First-principles data

tetragonal Rb<sub>2</sub>K<sub>4</sub>Te<sub>3</sub> [I4/mmm, #139] by r²SCAN => average volume per atom 47.7 Å3/atom
orthorhombic uranium diarsenide (UAs<sub>2</sub>) [Cmmm, #65] by HSE => average volume per atom 25.4 Å3/atom [experimental value: UAs2 (P4/nmm): volume 21.15 Å³/atom (diffraction)]
orthorhombic KAuTe [Cmcm, #63] by r²SCAN => average volume per atom 35.5 Å3/atom [experimental value: KAuTe (P63/mmc): volume 30.36 Å³/atom (diffraction)]
orthorhombic Gd<sub>2</sub>Be<sub>2</sub>O<sub>4</sub>Te [C222, #21] by GGA-PBE => average volume per atom 14.2 Å3/atom